{"compound": "MoIr", "space_group": "Pnma", "method": "r²SCAN", "volume [Å³ per atom]": 14.8, "observed": "MoIr (Pmma): volume = 14.64 Å³/atom (diffraction)"}
{"compound": "Lu3Sc3Al2N", "space_group": "Fmm2", "method": "HISS", "volume [Å³ per atom]": 21.0}
{"compound": "AuBiAs", "space_group": "P2_13", "method": "WC", "volume [Å³ per atom]": 24.1}
{"compound": "zinc(II) sulfide", "space_group": "P3m1", "method": "Stillinger-Weber (force field)", "volume [Å³ per atom]": 19.7, "observed": "volume = 19.78 Å³/atom (diffraction)"}
{"compound": "Ta5W3", "space_group": "P4/mmm", "method": "EAM (force field)", "volume [Å³ per atom]": 17.1}
{"compound": "ordered Cd0.5Hg0.5Se0.5Te0.5", "space_group": "P4/nmm", "method": "r²SCAN", "volume [Å³ per atom]": 26.3}
{"compound": "AgSn5Sb4", "space_group": "I4/mmm", "method": "r²SCAN", "volume [Å³ per atom]": 28.0}
{"compound": "ordered Hg0.25Mg0.75S0.75Te0.25", "space_group": "P3m1", "method": "GGA-PBEsol", "volume [Å³ per atom]": 25.7}
{"compound": "Ni3Ga", "space_group": "I4/mmm", "method": "optB86b-vdW", "volume [Å³ per atom]": 11.2}
{"compound": "W6Ni7", "space_group": "R-3m", "method": "r²SCAN", "volume [Å³ per atom]": 12.7}
{"compound": "In3Ga4P6As", "space_group": "R3m", "method": "GGA-PBEsol", "volume [Å³ per atom]": 22.7}
{"compound": "GeSi7", "space_group": "R-3m", "method": "HSE", "volume [Å³ per atom]": 21.6}
{"compound": "Pb3Zn4Te7", "space_group": "Cm", "method": "r²SCAN", "volume [Å³ per atom]": 35.1}
{"compound": "ZrPo", "space_group": "P6_3/mmc", "method": "WC", "volume [Å³ per atom]": 26.1, "observed": "volume = 24.30 Å³/atom (diffraction)"}
{"compound": "Rb2PbHfSe4", "space_group": "P2/m", "method": "GGA-PBEsol", "volume [Å³ per atom]": 29.5}
{"compound": "K3AlF6", "space_group": "R-3", "method": "PET-MAD-S 1.6+D3(BJ) (machine-learned potential)", "volume [Å³ per atom]": 15.2}